{"formula": "rhombohedral TiRu", "sg": "#166", "xc": "SevenNet-0 (machine-learned potential)", "volume [Å³ per atom]": 15.6, "experimental value": "TiRu (Pm-3m): volume = 14.47 Å³/atom (diffraction)"}
{"formula": "α-yttrium dicarbide", "xc": "r²SCAN", "volume [Å³ per atom]": 13.9, "experimental value": "volume = 13.95 Å³/atom (diffraction)"}
{"formula": "trigonal WSnMo2Te8", "sg": "#156", "xc": "LDA", "volume [Å³ per atom]": 25.4}
{"formula": "orthorhombic lanthanum indium oxide", "xc": "SevenNet-0+D3(BJ) (machine-learned potential)", "volume [Å³ per atom]": 14.2, "experimental value": "volume = 13.97 Å³/atom (295 K, diffraction)"}
{"formula": "monoclinic Mg6SnZnSe8", "sg": "#12", "xc": "PBE", "volume [Å³ per atom]": 21.6}
{"formula": "orthorhombic ordered W0.5Mo0.5", "sg": "#74", "xc": "EAM (force field)", "volume [Å³ per atom]": 15.9}
{"formula": "WNi2Al", "sg": "Fm-3m", "xc": "PBE", "volume [Å³ per atom]": 12.9}
{"formula": "MoSiC2", "sg": "P-4m2", "xc": "PBE", "volume [Å³ per atom]": 11.9}
{"formula": "orthorhombic CoNi2Si6", "sg": "#71", "xc": "PBEsol", "volume [Å³ per atom]": 12.7}
{"formula": "rhombohedral CuZn", "sg": "#166", "xc": "PBEsol", "volume [Å³ per atom]": 12.4, "experimental value": "CuZn (Pm-3m): volume = 12.77 Å³/atom (diffraction)"}
{"formula": "KLaTi2O6", "sg": "P4/mmm", "xc": "LDA", "volume [Å³ per atom]": 11.5}
{"formula": "orthorhombic In2GaP3", "sg": "#44", "case": "ε_[001] = -2.4%, uniaxial", "xc": "r²SCAN", "volume [Å³ per atom]": 23.6}
{"formula": "InGa3Al2N6", "sg": "Cm", "case": "-3% biaxial strain in the (001) plane", "xc": "PET-OMat-S (machine-learned potential)", "volume [Å³ per atom]": 11.5}
{"formula": "rhombohedral SnGeSi12", "sg": "#160", "case": "-0.75% (0001) biaxial strain", "xc": "GFN1-xTB (tight binding)", "volume [Å³ per atom]": 22.5}
{"formula": "monoclinic GeSi5", "sg": "#12", "xc": "GFN1-xTB (tight binding)", "volume [Å³ per atom]": 22.4}
{"formula": "Sn", "sg": "Ia-3", "xc": "r²SCAN", "volume [Å³ per atom]": 32.2, "experimental value": "Sn (I41/amd): volume = 27.05 Å³/atom (diffraction)"}
{"formula": "monoclinic ordered In0.5Ga0.5N", "sg": "#8", "case": "ε_[100] = -1.6%, uniaxial", "xc": "GFN1-xTB (tight binding)", "volume [Å³ per atom]": 14.8}
{"formula": "tetragonal Sr2TiRuO6", "sg": "#87", "case": "-2.4% (100) biaxial strain", "xc": "MACE-MPA-0 (machine-learned potential)", "volume [Å³ per atom]": 12.2}
{"formula": "trigonal ordered Si0.25Ge0.75", "sg": "#156", "case": "+1.5% (0001) biaxial strain", "xc": "LDA", "volume [Å³ per atom]": 22.0}
{"formula": "CuPt-ordered GaAs0.5Sb0.5", "xc": "PBEsol", "volume [Å³ per atom]": 25.8}
{"formula": "wurtzite boron nitride", "case": "-2.4% (0001) biaxial strain", "xc": "PBE", "volume [Å³ per atom]": 5.7, "experimental value": "unstrained BN (F-43m): volume = 5.91 Å³/atom (diffraction)"}
{"formula": "trigonal Cu2GaAlO4", "sg": "#164", "case": "-1% (0001) biaxial strain", "xc": "PBEsol", "volume [Å³ per atom]": 10.3}
{"formula": "orthorhombic hafnium(IV) silicate", "sg": "#65", "xc": "MACE-MPA-0 (machine-learned potential)", "volume [Å³ per atom]": 10.2, "experimental value": "HfSiO4 (I41/amd): volume = 10.73 Å³/atom (diffraction)"}
{"formula": "KInBr2", "sg": "P-3m1", "xc": "PBE", "volume [Å³ per atom]": 37.8}
{"formula": "monoclinic MoCrSb4", "sg": "#3", "case": "-2% (010) biaxial strain", "xc": "PBE", "volume [Å³ per atom]": 23.1}
{"formula": "tetragonal NdFeSi", "sg": "#129", "xc": "MACE-MPA-0 (machine-learned potential)", "volume [Å³ per atom]": 19.4}
{"formula": "YMgAl", "sg": "P-62m", "xc": "PET-OMat-S (machine-learned potential)", "volume [Å³ per atom]": 23.4}
{"formula": "tetragonal ordered GeSe0.5Te0.5", "sg": "#123", "case": "under 2 GPa", "xc": "PET-MAD-S 1.6 (machine-learned potential)", "volume [Å³ per atom]": 23.8}
{"formula": "chalcopyrite copper indium selenide", "sg": "#122", "xc": "PBEsol", "volume [Å³ per atom]": 24.1, "experimental value": "volume = 24.26 Å³/atom (diffraction)"}
{"formula": "monoclinic Cd4Sb6ICl", "sg": "#5", "xc": "r²SCAN", "volume [Å³ per atom]": 33.5}
{"formula": "delta-titanium(III) nitride", "case": "+1.5% (110) biaxial strain", "xc": "MEAM (force field)", "volume [Å³ per atom]": 9.7, "experimental value": "unstrained TiN (Fm-3m): volume = 9.49 Å³/atom (diffraction)"}
{"formula": "tetragonal InScPBr", "sg": "#99", "xc": "rev-vdW-DF2", "volume [Å³ per atom]": 27.7}